DFT results

| Crystal | Space group | System | Method | Remark | Calculated band gap [eV] | experimental value |
|---|---|---|---|---|---|---|
| B6Sb | R-3m | start: r²SCAN | GW (G0W0 from r2SCAN) | - | 3.12 | - |
| rhombohedral WMo3S8 | R3m | - | HSE06+D3 | - | 1.27 | - |
| trigonal LiBiSe2 | P-3m1 | - | HSE06 hybrid DFT | - | 1.58 | - |
| hexagonal MoO2 | P63/mmc | - | r2SCAN+rVV10 | - | 0.65 | - |
| monoclinic Na3LiMg4Al2(PO4)6 | C2 | - | HSE06 hybrid DFT | - | 7.01 | - |
| Li4CuZnGe2 | P-4m2 | - | r2SCAN+rVV10 | - | 0.00 | - |
| zinc-blende InAs | - | - | HSE06 hybrid DFT | - | 0.43 | band gap 0.36 eV |
| tetragonal RbGaSnTe4 | P4/nbm | - | r2SCAN+rVV10 | - | 0.71 | - |
| orthorhombic CdGaAsS | I212121 | - | r2SCAN+rVV10 | - | 1.03 | - |
| orthorhombic AcAlN2 | P212121 | - | r2SCAN meta-GGA | - | 2.39 | - |
| Co2OsSi4 | I41/a | - | r2SCAN meta-GGA | - | 0.00 | - |
| tetragonal ScHf4GaSb2 | I4/mcm | - | HSE06 hybrid DFT | - | 0.00 | - |
| cubic CsTiBO4 | F-43m | - | r2SCAN meta-GGA | - | 4.37 | - |
| BiAsO3 | P21/c | - | DD-RSH-CAM with spin-orbit coupling | - | 4.32 | - |
| orthorhombic KTiTaO5 | Pnma | - | HSE06 hybrid DFT | - | 4.84 | - |
| Cs2InGaTe4 | Cc | - | HSE06 hybrid DFT | - | 2.26 | - |
| tetragonal Ni2Be | I4/mcm | - | r2SCAN meta-GGA | - | 0.00 | - |
| rhombohedral Sr7Y2O10 | R-3m | - | HSE06 hybrid DFT | - | 4.82 | - |
| hexagonal YNiBi | P63mc | - | r2SCAN meta-GGA | without spin-orbit coupling | 0.07 | - |
| monoclinic WO2(SeO3) | P21/c | - | HSE06 hybrid DFT | - | 3.57 | - |
| rhombohedral SrPb4Te5 | R-3m | - | HSE06 hybrid DFT | - | 1.27 | - |
| Hf(CN2)2 | Pn-3m | - | r2SCAN meta-GGA | - | 3.35 | - |
| tetragonal Sr4Sb2Te | I-42d | - | HSE06 hybrid DFT | - | 1.98 | - |
| rhombohedral K2Na2BeP2 | R-3m | - | HSE06 hybrid DFT | - | 1.61 | - |
| monoclinic Li2Ag4As2TeS7 | Pm | - | r2SCAN meta-GGA | - | 0.42 | - |
| monoclinic Pb2SiO4 | P21/c | - | B3LYP | - | 4.43 | - |
| trigonal HgMo2Te4 | P-3m1 | - | HSE06 hybrid DFT | - | 1.45 | - |
| MgPd3O4 | Pm-3n | - | HSE06 hybrid DFT | - | 0.40 | - |
| hexagonal VSe | P63/mmc | - | HSE06 hybrid DFT | - | 2.69 | - |
| orthorhombic BaAgScTe3 | Pnma | - | r2SCAN meta-GGA | - | 0.71 | - |
| pyrite-type SnO2 | Pa-3 | - | r2SCAN+rVV10 | - | 1.65 | SnO2 (tetragonal): band gap 3.6 eV (bulk value) |
| Mg3HgS4 | P-3m1 | - | r2SCAN meta-GGA | - | 1.86 | - |